Calculated properties

When SiO2 (P42/mnm) at ambient pressure is measured, the optical gap is 8.75 eV (single crystal, 290 K, optical absorption threshold).
Task: estimate the GW (G₀W₀@PBE) result for alpha-quartz SiO2 (P3221) (at 16 GPa).
Answer: calculated smallest direct gap 9.762 eV

As measured, Al0.5Ga1.5O3 (alloy, monoclinic beta, C2/m) has a band gap of 5.15 eV (film, XPS energy loss onset).
Q: What does DFT-PBE give for Ga3AlO6 (No. 8) (under an applied pressure of 5 GPa)?
A: The calculated smallest direct gap is 2.727 eV.

Q: What does PBE0 give for Pb2BiTaS6 (No. 12)?
A: The calculated smallest direct gap is 1.901 eV.

In experiments on unstrained SiC (3C, F-43m), the smallest direct gap is 6.0 eV (298 K).
Task: estimate the DFT-PBE result for 4H-SiC (P63mc) (+2.4% biaxial strain in the (0001) plane, other dimensions held).
Answer: calculated smallest direct gap 3.280 eV

Q: What does PBE0 give for W4S5Se3 (P3m1) (-1% biaxial strain in the (0001) plane)?
A: The calculated smallest direct gap is 2.881 eV.

Q: What does DFT (LDA) give for NaLiTa2O6 (R3)?
A: The calculated smallest direct gap is 3.377 eV.

Experimentally, LaCl3 (P63/m) has an optical gap of 6.53 eV (10 K, luminescence excitation spectrum).
Q: What does DFT-HSE06 give for hexagonal LaCl3 (P63/m)?
A: The calculated smallest direct gap is 5.709 eV.

Task: estimate the GLLB-SC result for Be3Zn3S4Se2 (Cm) (-0.5% uniaxial strain along [001]).
Answer: calculated smallest direct gap 4.499 eV

Task: estimate the HSE06@PBE result for K3Ta2NbO9 (P4/mmm) (+1% biaxial strain in the (110) plane).
Answer: calculated smallest direct gap 4.067 eV

Measurements on unstrained ZnTe (F-43m) find a band gap of 2.26 eV.
Task: estimate the DFT-r2SCAN result for zinc blende ZnTe (+3% strain along the [110] axis, no transverse cell relaxation).
Answer: calculated smallest direct gap 1.615 eV

Task: estimate the DFT-HSE06 result for Sc2GaAlO6 (No. 8) (-2% axial strain in the [010] direction).
Answer: calculated smallest direct gap 4.653 eV

Q: What does DFT-HSE06 give for PbCaTi2O6 (No. 123)?
A: The calculated smallest direct gap is 3.395 eV.